Computed values

Within rVV10, TaWSe4 (#164) (keeping the WTaS4 lattice) is found to have an elastic constant C33 of 165.9 GPa and an elastic constant C44 of 27.55 GPa.

Ru2Co3Ni3 (P-4m2) (on the lattice of Fe2Co3Ni3) was studied in r2SCAN, where its average DOS within approximately ±0.2 eV of the Fermi level equals 0.699 states/eV per atom, its degree of spin polarisation around EF equals -15.98 % and its maximum site-projected spin moment equals 1.851 Bohr magnetons.

Within AM05, Mn2CoNi (Pmmm) (+1% biaxial strain in the (001) plane) is found to have a net magnetization of 0.00 μB/atom.

Ge8S3Se5 (C2/m) was studied in PBE, where its formation energy from the elements equals -0.22 eV atom⁻¹.

Within MACE-MPA-0+D3(BJ) (machine-learned potential), GeZr3O8 (#21) (remark: without LO-TO splitting) is found to have a highest phonon wavenumber at q = 0 (without LO–TO splitting) of 772 1/cm.

A sheet of PbO (biaxial strain ε∥ = +1%) was studied in PW91, where its E_vac − E_VBM equals 4.87 eV.

Within PET-OMat-S (machine-learned potential), Mo2N (#141) ((001)-plane biaxial strain: -1.5%) is found to have a strain energy of 9.572 meV per atom and a mean in-plane stress σ∥ (positive = tensile) of -8.922 GPa.

Within r2SCAN+rVV10, HfPtS4 (P2/m) (+3% uniaxial strain along [100]) is found to have a calculated bandgap of 0.87 eV.

Within PBE, SiC (Pmm2) (-1.2% biaxial strain in the (010) plane) is found to have a volume per atom of 10.5 Å3/atom. Measurements on unstrained SiC (24-layer polytype, R3m) find a volume of 10.37 Å³/atom (diffraction).

Within PBEsol, beta-Sn (I41/amd) is found to have an elastic constant C44 of 22.07 GPa, a Hill shear modulus of 14.42 GPa, an isotropic Young's modulus in the Voigt–Reuss–Hill (VRH) scheme of 39.91 GPa and a Poisson's ratio from the Hill-averaged bulk and shear moduli of 0.384. When Sn (I41/amd) is measured, the C44 is 22.03 GPa (β-Sn (white), 300 K), the shear modulus is 18 GPa (cast), the Young's modulus is 44.3 GPa (tensile) and the Poisson's ratio is 0.33 (293 K, annealed).

FeMnLi2O4 (#3) was studied in optB88-vdW, where its net magnetization equals 0.00 μB/atom.

Within PBE, WSiC2 (#115) is found to have a lowest zone-centre optic mode frequency (negative when imaginary) of 191.6 1/cm.

A sheet of GaI3 was studied in PET-OMAD-S (machine-learned potential) (remark: without LO-TO splitting), where its highest phonon wavenumber at q = 0 (without LO–TO splitting) equals 206 1/cm.

Within PBE, a sheet of PbSe is found to have a mean in-plane stiffness (2D Young's modulus) of 47.67 N/m.

cubic perovskite NbNaO3 was studied in r2SCAN (remark: doubtful), where its mh* (harmonic average over directions) equals 1.616 m_0.

Within PBE, Mg4CdS4Te (#160) is found to have an average electron effective mass of 0.20 m_0.